Computed values

crystal	symmetry	system	functional	remark	result	measured
Al4Ga3InSb8	#160	-	HSE06	-	enthalpy of formation -0.26 eV atom⁻¹	-
C3Ca4Ir2NPt2	#69	-	r²SCAN	-	volume 17.4 A^3/atom	-
HfSe6TiZr	#149	external pressure of 2 GPa	r²SCAN+D3(BJ)	-	volume change -5.129 %	-
HfMnPtTi	#99	-	HSE06	without LO-TO splitting	maximum zone-center phonon frequency (no LO-TO splitting) 333 1/cm	-
Al2GaN3	#186	external pressure of 12 GPa	HSE06	-	calculated minimum vertical band gap 5.016 eV	Al2GaN3 (alloy, P63mc): band gap 4.87 eV (film, optical transmittance and reflectance)
C2PTa4Zn	#187	-	HSE06	-	calculated bandgap 0.00 eV	-
ILiMgTe	#160	-	HSE06	-	calculated minimum vertical band gap 3.616 eV	-
BSH	P21/m	-	RPA@r²SCAN	-	enthalpy of formation -0.34 eV atom⁻¹	-
A15 V3Pd	Pm-3n	-	optPBE-vdW	-	lowest q = 0 optical phonon frequency ν_opt (minus sign if imaginary) 81.42 1/cm	-
AlKS2	#115	-	PET-OMAD-S (machine-learned potential)	doubtful: the cell is unstable against strain in DFT	single-crystal elastic constant C11 79.30 GPa; single-crystal elastic constant C12 8.57 GPa; single-crystal elastic constant C13 27.26 GPa; single-crystal elastic constant C33 89.02 GPa; single-crystal elastic constant C44 -35.23 GPa	-
BrClH2O2Pb2	#156	-	r²SCAN	-	lowest q = 0 optical phonon frequency ν_opt (minus sign if imaginary) 30.58 1/cm; orientationally averaged electronic relative permittivity εr,∞ 4.292; directionally averaged long-wavelength refractive index 2.072; optical birefringence (extraordinary minus ordinary) 0.083	-
Pt2Ta	#139	-	LDA	-	average DOS within approximately ±0.2 eV of the Fermi level 0.420 states/eV per atom; average vF 5.094 10⁵ m/s	-
La2Ru2Zn	#71	-	r²SCAN	-	average DOS within approximately ±0.2 eV of the Fermi level 0.556 states/eV per atom; free-carrier plasma energy averaged over all directions 3.460 eV; bulk resistivity × MFP, directional mean 19.79 10⁻¹⁶ Ω m²	-
IrSn2	Fm-3m	-	r²SCAN+rVV10	-	average DOS within approximately ±0.2 eV of the Fermi level 0.392 states/eV per atom; average vF 8.237 10⁵ m/s; free-carrier plasma energy averaged over all directions 5.990 eV; bulk resistivity × MFP, directional mean 12.29 10⁻¹⁶ Ω m²	-
SnSe	Fmm2	at 3 GPa	rVV10	-	lowest q = 0 optical phonon frequency ν_opt (minus sign if imaginary) 38.25 1/cm	-
AuPd2	#225	-	SevenNet-0 (machine-learned potential)	-	volume 19.8 A^3/atom	-